First-principles data

Crystal, Symmetry, System, experiment, Theory, Remark, Result
tetragonal Fe3Pt, P4/mmm, -, Fe3Pt (Pm-3m): volume 12.97 Å³/atom (diffraction), PET-OMat-S (machine-learned potential), -, atomic volume 12.9 Å³/atom
monoclinic Ga2SeSTe, Cc, applied [010]–[001] shear of +3%, -, r2SCAN, -, energy at which optical absorption first reaches 10 per micrometre 2.856 eV; reflectance at 589 nm 23.66 %; index of refraction at 589 nm 2.894; absorption index k at 589 nm 0.000; index of refraction at 193 nm 1.988; absorption index k at 193 nm 1.979
tetragonal MoAg4, I4/m, -, -, EAM (force field), without LO-TO splitting, top zone-centre optical mode 170 cm^-1
B2 PdCu, -, -, a = 2.988 Å (diffraction), r2SCAN, -, average distance from each atom to its closest neighbor 2.581 Å; unit cell dimension a 2.980 Å; mean distance d_avg of the 8 nearest atoms from the Cu site 2.581 Å